DFT results

[r2SCAN] indium gallium aluminum arsenide InGa3Al2As6 (space group P3m1): average volume per atom = 24 Å3/atom
[optB86b-vdW] wurtzite CdS, under uniaxial strain of -0.75% in the [1-100] direction: average volume per atom = 25 Å3/atom [lab value: unstrained CdS (P63mc): volume = 25.12 Å³/atom (diffraction)]
[r2SCAN] Ag4Al (space group I4/m): average volume per atom = 17 Å3/atom
[PET-OMAD-S (machine-learned potential)] Al3Ga2Sb2As3 (space group Cm): average volume per atom = 25 Å3/atom